Calculated properties

According to BLYP, Ti₃SnS₈ (P-4) (remark: doubtful: it relaxed to a cell whose proportions differ from the given one's by over 8%) has a hole eff. mass (directional harmonic avg.) of 2.375 mₑ.

At the GGA-PBEsol level, La3Ti2N3O4 (I-4m2) (-3% biaxial strain in the (001) plane) shows a hole eff. mass (directional harmonic avg.) of 0.649 mₑ, an E_strained − E_unstrained of 24.89 meV per atom and an average of the two in-plane principal stresses (tension taken as positive) of -10.28 GPa.

According to r2SCAN+rVV10, AlIn₆N₇ (C2/m) (remark: doubtful) has a hole eff. mass (directional harmonic avg.) of 0.601 mₑ.

According to PW91, ordered ZnSn₀.₅Si₀.₂₅Ge₀.₂₅N₂ (P1) (biaxially strained by -2% in the (001) plane) has a hole eff. mass (directional harmonic avg.) of 0.470 mₑ.

At the LDA level, hexagonal GaInO₃ (-4.5% biaxial strain parallel to (11-20), zero out-of-plane strain) shows a hole eff. mass (directional harmonic avg.) of 1.557 mₑ, an E_strained − E_unstrained of 72.16 meV per atom and an average of the two in-plane principal stresses (tension taken as positive) of -24.51 GPa.

At the GGA-PBE level, ordered Ga₀.₅Al₀.₅P (Cm) shows a hole eff. mass (directional harmonic avg.) of 0.334 mₑ.

According to LDA, ferroelectric TaLiO₃ (+1% [11-20] uniaxial strain, lateral dimensions fixed) (remark: doubtful) has a hole eff. mass (directional harmonic avg.) of 2.181 mₑ.

At the GGA-PBEsol level, PtRbCsI₆ (F-43m) (biaxially strained by -0.8% in the (111) plane) (remark: doubtful: the gap is so narrow that the bands may be inverted) shows a hole eff. mass (directional harmonic avg.) of 0.724 mₑ.

According to GGA-PBEsol, calcite-type GaBO₃ (biaxially strained by -2.4% in the (0001) plane) (remark: doubtful) has a hole eff. mass (directional harmonic avg.) of 1.693 mₑ.

At the GGA-PBEsol level, delafossite RhCuO₂ (R-3m) (+1.6% uniaxial deformation along [1-100]) (remark: doubtful) shows a hole eff. mass (directional harmonic avg.) of 1.829 mₑ.

According to rev-vdW-DF2, orthorhombic GeS (Pnma) (-1.2% biaxial strain in the (100) plane) has a hole eff. mass (directional harmonic avg.) of 0.451 mₑ, an E_strained − E_unstrained of 2.291 meV per atom and an average of the two in-plane principal stresses (tension taken as positive) of -1.362 GPa. Experimentally, unstrained GeS (orthorhombic layered, Pnma) has a hole mass of 1.59 m_e (along b, 77 K, ARPES).

At the AM05 level, ordered Sn₀.₇₅Si₀.₂₅O₂ (Pmmm) shows a hole eff. mass (directional harmonic avg.) of 1.822 mₑ.

At the LDA level, ordered TlCl₀.₅I₀.₅ (Amm2) (-3% uniaxial deformation along [100]) shows a hole eff. mass (directional harmonic avg.) of 0.295 mₑ, an E_strained − E_unstrained of 1.304 meV per atom and a σ (uniaxial, tension positive) of -0.442 GPa.

According to optB88-vdW, Sn₂TiS₆ (P-3m1) has a hole eff. mass (directional harmonic avg.) of 0.907 mₑ.

According to LDA, h-BN (biaxially strained by +1% in the (0001) plane) (remark: doubtful) has a hole eff. mass (directional harmonic avg.) of 0.911 mₑ.

At the GGA-PBEsol level, InAgRb₂F₆ (Fm-3m) (remark: doubtful) shows a hole eff. mass (directional harmonic avg.) of 1.835 mₑ.

According to GGA-PBEsol, KH2PO3S (Cm) (remark: doubtful) has a hole eff. mass (directional harmonic avg.) of 7.112 mₑ.

At the GGA-PBEsol level, bromargyrite (AgBr) (biaxially strained by +0.5% in the (111) plane) (remark: doubtful) shows a hole eff. mass (directional harmonic avg.) of 0.498 mₑ. Experimentally, unstrained AgBr (Fm-3m) has a hole mass of 1.11 m_e (weighted average).

According to GGA-PBEsol, a sheet of Sn₃CdO₄ (uniaxial ΔL/L0 = -1% along the in-plane direction orthogonal to a shortest lattice vector) (remark: doubtful) has a hole eff. mass (directional harmonic avg.) of 3.697 mₑ.

At the r²SCAN level, GaYN₂ (P3m1) (remark: doubtful) shows a hole eff. mass (directional harmonic avg.) of 1.691 mₑ.

According to GLLB-SC, PtSnS₄ (C2/m) (+3% biaxial strain parallel to (001), zero out-of-plane strain) has a hole eff. mass (directional harmonic avg.) of 0.759 mₑ.

According to GGA-PBE, ordered MgSe₀.₄Te₀.₆ (R-3m) (remark: doubtful: the cell isn't fully relaxed) has a hole eff. mass (directional harmonic avg.) of 0.587 mₑ.

According to GGA-PBE, ordered Sn₀.₅Si₀.₅O₂ (C2) (+3% biaxial strain parallel to (100), zero out-of-plane strain) has a hole eff. mass (directional harmonic avg.) of 1.706 mₑ, an E_strained − E_unstrained of 5.709 meV per atom and an average of the two in-plane principal stresses (tension taken as positive) of 1.997 GPa.

According to PBE+D3, ordered Mg₀.₅Zn₀.₂₅Cd₀.₂₅O (P-4m2) (+2% uniaxial deformation along [110]) (remark: doubtful) has a hole eff. mass (directional harmonic avg.) of 0.702 mₑ.